Computed values

Experiment gives unstrained NiSi2 (Fm-3m) a volume of 13.17 Å³/atom (diffraction). According to GFN1-xTB (tight binding), the nickel silicide NiSi2 (space group Fm-3m) (+2.4% (001) biaxial strain) has a volume of 15.1 A^3/atom.
Measurements on ThPb (I41/amd) find a volume of 29.15 Å³/atom (diffraction). At the BLYP level, intermetallic ThPb (space group Pm-3m) shows a volume of 32.8 A^3/atom.
At the SevenNet-l3i5 (machine-learned potential) level, the barium zirconium tin oxide Ba2ZrSnO6 (space group P4/mmm) shows a volume of 15.0 A^3/atom.
According to DFT (PBE), the tantalum titanium silicide TaTi3Si4 (space group Pm) has a volume of 15.0 A^3/atom.
According to r2SCAN meta-GGA, HfGeSi2O8 (space group Pmmm) (external pressure of 5 GPa) has a volume of 9.3 A^3/atom.
At the DFT (PBEsol) level, NbMnIrNi (space group Pmm2) (+1% uniaxial strain along [100]) shows a volume of 13.5 A^3/atom.
According to PET-OMat-S (machine-learned potential), the cadmium zinc sulfide CdZn2S3 (space group P3m1) (+1.6% (0001) biaxial strain) has a volume of 22.6 A^3/atom.
In experiments on unstrained GeTe (Fm-3m), the volume is 27.16 Å³/atom (diffraction). At the WC level, alpha-GeTe (space group R3m) (+3% (0001) biaxial strain) shows a volume of 28.0 A^3/atom.
At the PET-OMAD-S (machine-learned potential) level, the tungsten titanium oxide WTiO4 (space group Cmmm) (external pressure of 8 GPa) shows a volume of 10.4 A^3/atom.
Experimentally, LiIr (P-6m2) has a volume of 13.36 Å³/atom (diffraction). According to CHGNet 0.3.0 (machine-learned potential), intermetallic LiIr (space group P-6m2) has a volume of 13.6 A^3/atom.
According to optB88-vdW, the aluminum yttrium nitride Al2YN3 (space group Immm) has a volume of 10.8 A^3/atom.
According to DFT-LDA, Sn4S2TeSe (space group Pm) has a volume of 25.7 A^3/atom.
Experiment gives La2ZnTiO6 (P21/c) a volume of 12.33 Å³/atom (diffraction). At the DFT-LDA level, the lanthanum zinc titanium oxide La2ZnTiO6 (space group R-3) shows a volume of 11.9 A^3/atom.
When unstrained ZnTe (F-43m) is measured, the volume is 28.22 Å³/atom (diffraction). At the bond-order (force field) level, ZnTe (space group F-43m) (+3% biaxial strain in the (001) plane) shows a volume of 28.0 A^3/atom.
According to DFT (PBEsol), In5Sb4As (space group R3m) has a volume of 33.4 A^3/atom.
At the DFT (PBE) level, ZnSnPBi (space group Pmm2) shows a volume of 29.1 A^3/atom.
At the rev-vdW-DF2 level, CdGe2I6 (space group P-3m1) (+2% (0001) biaxial strain) shows a volume of 36.8 A^3/atom.
In the lab, CsPbCl3 (Pm-3m) at ambient pressure shows a volume of 35.22 Å³/atom (diffraction). At the DFT (PBE) level, alpha-CsPbCl3 (external pressure of 2 GPa) shows a volume of 34.8 A^3/atom.
According to PET-MAD-S 1.6 (machine-learned potential), the aluminum scandium nitride AlSc4N5 (space group I4/m) (-0.75% uniaxial deformation along [001]) has a volume of 10.7 A^3/atom.
In experiments on TiCu (P4/nmm), the volume is 14.22 Å³/atom (diffraction). At the SevenNet-0 (machine-learned potential) level, B11 TiCu shows a volume of 14.4 A^3/atom.
According to r2SCAN meta-GGA, AlBN2 (space group Pmc2_1) (+3% uniaxial deformation along [100]) has a volume of 8.2 A^3/atom.
At the DFT-LDA level, CaSn3Se2S2 (space group P4/mmm) (+1% (001) biaxial strain) shows a volume of 24.7 A^3/atom.
Experiment gives HfPdSi (Pnma) at ambient pressure a volume of 16.05 Å³/atom (diffraction). At the DFT (PBEsol) level, HfPdSi (space group Pnma) (at 15 GPa) shows a volume of 14.7 A^3/atom.
At the GFN1-xTB (tight binding) level, the tantalum tungsten sulfide TaW3S8 (space group Pmm2) (+1% (010) biaxial strain) shows a volume of 17.1 A^3/atom.